{"formula": "orthorhombic WMoO₆", "sg": "No. 74", "case": "at 4.5 GPa", "xc": "r²SCAN", "a-axis lattice constant [Å]": 7.447, "lattice constant b [Å]": 7.448, "c-axis lattice parameter [Å]": 7.881, "mass per unit volume [g cm⁻³]": 5.710, "mean nearest-neighbour distance [Å]": 1.807, "distance from molybdenum to the furthest atom in its first coordination sphere [Å]": 1.886}
{"formula": "orthorhombic In₂AlP₂Sb", "sg": "No. 44", "case": "+1% uniaxial strain along [001]", "xc": "r²SCAN", "a-axis lattice constant [Å]": 4.189, "lattice constant b [Å]": 4.236, "c-axis lattice parameter [Å]": 18.15, "mass per unit volume [g cm⁻³]": 4.540, "mean nearest-neighbour distance [Å]": 2.538, "d_min(Al–first shell) [Å]": 2.442}
{"formula": "monoclinic Ag₄V₃CoO₈", "sg": "No. 12", "xc": "PBE+U", "a-axis lattice constant [Å]": 12.88, "lattice constant b [Å]": 6.175, "c-axis lattice parameter [Å]": 5.366, "β angle of the conventional unit cell [°]": 105.0}
{"formula": "rutile TiO2", "sg": "P42/mnm", "case": "-0.75% biaxial strain in the (001) plane", "lab value": "unstrained TiO2 (P42/mnm): a = 4.59, c = 2.96 Å (powder, X-ray diffraction); unstrained TiO2 (rutile, P42/mnm): density = 4.26 g/cm³ (specific gravity)", "xc": "GGA-PBE", "a-axis lattice constant [Å]": 4.612, "c-axis lattice parameter [Å]": 2.982, "mass per unit volume [g cm⁻³]": 4.182, "mean nearest-neighbour distance [Å]": 1.961, "d_min(O–first shell) [Å]": 1.961, "distance from oxygen to the furthest atom in its first coordination sphere [Å]": 1.987}